Computed values

DFT (r2SCAN) predicts that GaB2NP2 (P3m1) (remark: without LO-TO splitting) has a highest zone-center phonon of 907 cm⁻¹. r2SCAN+D3(BJ) gives SiP (P-3m1) (-1% biaxial strain in the (0001) plane) (remark: without LO-TO splitting) a highest zone-center phonon of 569 cm⁻¹. When unstrained SiP (Cmc21) is measured, the highest zone-centre phonon is 554 cm⁻¹ (polarised Raman). DFT (r2SCAN) gives Al4P3As (P-4m2) (-0.8% axial strain in the [100] direction) (remark: without LO-TO splitting) a highest zone-center phonon of 473 cm⁻¹. PET-OMat-S (machine-learned potential) predicts that In3Se2S2 (C2/m) (remark: without LO-TO splitting) has a highest zone-center phonon of 212 cm⁻¹. DFT (r2SCAN) predicts that FeWF6 (Fm-3m) (remark: doubtful: the run may have ended in a false, metastable or unconverged electronic or spin state; without LO-TO splitting) has a highest zone-center phonon of 928 cm⁻¹. DFT (PBEsol) predicts that NaYAs2O7 (C2) (remark: without LO-TO splitting) has a highest zone-center phonon of 884 cm⁻¹. DFT (PBEsol) gives Y5SbAs4 (Immm) (remark: without LO-TO splitting) a highest zone-center phonon of 226 cm⁻¹. DFT (PBEsol) gives TaZrMo4 (F-43m) (remark: without LO-TO splitting) a highest zone-center phonon of 355 cm⁻¹. DFT (PBEsol) predicts that SrScIn (P4/nmm) (remark: without LO-TO splitting) has a highest zone-center phonon of 190 cm⁻¹. DFT (PBEsol) predicts that Zr4RhCu (Cmmm) (remark: without LO-TO splitting) has a highest zone-center phonon of 230 cm⁻¹. hybrid DFT (HSE06) gives Ir2CuAl (Fm-3m) (remark: without LO-TO splitting) a highest zone-center phonon of 324 cm⁻¹. SevenNet-l3i5 (machine-learned potential) gives monoclinic InVO4 (C2/m) (remark: without LO-TO splitting) a highest zone-center phonon of 939 cm⁻¹. Measurements on InVO4 (Cmcm) find a highest zone-centre phonon of 918 cm⁻¹ (Raman). DFT (PBEsol) gives KSmSe2 (R-3m) (remark: without LO-TO splitting) a highest zone-center phonon of 160 cm⁻¹. DFT (r2SCAN) gives PdAu2 (C2/m) (remark: without LO-TO splitting) a highest zone-center phonon of 172 cm⁻¹. PET-OMAD-S (machine-learned potential) gives RbNaAuSb (Ama2) (remark: without LO-TO splitting) a highest zone-center phonon of 184 cm⁻¹. PET-MAD-S 1.6 (machine-learned potential) predicts that InB2P2Sb (P3m1) (remark: without LO-TO splitting) has a highest zone-center phonon of 708 cm⁻¹. DFT (PBEsol) gives Mg4TaO5 (I4/m) (remark: without LO-TO splitting) a highest zone-center phonon of 527 cm⁻¹. PET-OMat-S (machine-learned potential) predicts that Zn3SeTe2 (P3m1) (remark: without LO-TO splitting) has a highest zone-center phonon of 205 cm⁻¹. PET-OMAD-S (machine-learned potential) gives B8 BaO (remark: without LO-TO splitting) a highest zone-center phonon of 416 cm⁻¹. In the lab, BaO (Fm-3m) shows a highest zone-centre phonon of 146 cm⁻¹ (infrared TO mode). DFT (PBEsol) predicts that Sr2PdZnN (P4/mmm) (remark: without LO-TO splitting) has a highest zone-center phonon of 663 cm⁻¹. PET-OMat-S (machine-learned potential) predicts that LiTaIrIn (F-43m) (remark: without LO-TO splitting) has a highest zone-center phonon of 393 cm⁻¹. BLYP+D3 gives rock-salt CaO (Fm-3m) (remark: without LO-TO splitting) a highest zone-center phonon of 286 cm⁻¹. Experiment gives CaO (Fm-3m) a highest zone-centre phonon of 311 cm⁻¹. DFT (r2SCAN) gives MgCd2Zn2S5 (Imm2) (remark: without LO-TO splitting) a highest zone-center phonon of 390 cm⁻¹. DFT (r2SCAN) predicts that Ag3CuCl4 (I-42m) (+3.6% equibiaxial strain in (100), other strain components zero) (remark: without LO-TO splitting) has a highest zone-center phonon of 206 cm⁻¹.